CrNi2 (Immm, orthorhombic), fixed MoNi2 cell / r2SCAN-L / calculated electronic band gap 0.0 eV
SiSe2O6 (P2_1/c, monoclinic) / HSE06 / calculated electronic band gap 6.2 eV
BaW2S6 (C2/m, monoclinic) / HSE06 / calculated electronic band gap 1.3 eV
LiGaS2 (lithium gallium sulfide) (I-42d, tetragonal), fixed LiAlS2 cell / HSE06 / calculated electronic band gap 4.3 eV [experiment: unstrained LiGaS2 (orthorhombic Pna21): band gap 4.15 eV (single crystal, optical absorption)]
Mg2ScZrAu2In2 (P-4m2, tetragonal) / vdW-DF3-opt1 / calculated electronic band gap 0.0 eV
Cu2InGaTe4 (I-4, tetragonal) / DD-PBE0 / calculated electronic band gap 0.8 eV [experiment: Cu2InGaTe4 (alloy, I-42d): band gap 1.27 eV (film, optical absorption)]
2H-carborundum (P6_3mc, hexagonal) / WC / calculated electronic band gap 2.2 eV [experiment: band gap 3.2 eV (2H)]
Ag2TlBiI4Br2 (P1, triclinic) / HSE06 / calculated electronic band gap 2.9 eV